Simulation summary

GGA-PBE run on Sr2HfRuO6 (space group P4/mmm), at 10 GPa finished: lattice constant a = 3.972 Å, lattice constant c = 7.986 Å, density = 7.260 g/cm³, mean distance to the nearest neighbour = 2.137 Å, shortest distance from Sr to its first shell of neighbours = 2.775 Å, longest distance from Sr to its first shell of neighbours = 2.857 Å
GGA-PBEsol run on CuMgO2 (space group P4/mmm) (remark: doubtful: it includes the strain energy of another functional's geometry) finished: formation energy = -1.7 eV/atom
Tersoff (force field) run on hexagonal GaN (remark: without LO-TO splitting) finished: highest zone-center phonon = 788 cm-1 [observed: highest zone-centre phonon = 692 cm⁻¹ (300 K, inelastic x-ray scattering)]
GGA-PBEsol run on ZrCd3 (space group Pm-3m) finished: elastic constant C44 = 59.09 GPa, Poisson's ratio (Hill average) = 0.324, longitudinal speed of sound in a polycrystal = 4.011 km/s, transverse speed of sound in a polycrystal = 2.047 km/s, elastic Debye temperature = 249.5 K
PET-OMAD-S+D3(BJ) (machine-learned potential) run on SnGeN2 (space group Ima2), +1% biaxial strain in the (001) plane, other dimensions held finished: energy relative to the unstrained cell = 2.330 meV/atom, mean in-plane stress, positive in tension = 2.698 GPa
GW (G0W0@PBE) run on BiSbO3 (space group R-3) finished: calculated band gap = 2.9 eV
GGA-PBEsol run on CdI2, 2D slab, -3% biaxial strain in its plane (remark: without LO-TO splitting) finished: highest zone-center phonon = 157 cm-1
r²SCAN run on InGaAlAs3 (space group P3m1) (remark: doubtful: it includes the strain energy of another functional's geometry) finished: formation energy = -0.5 eV/atom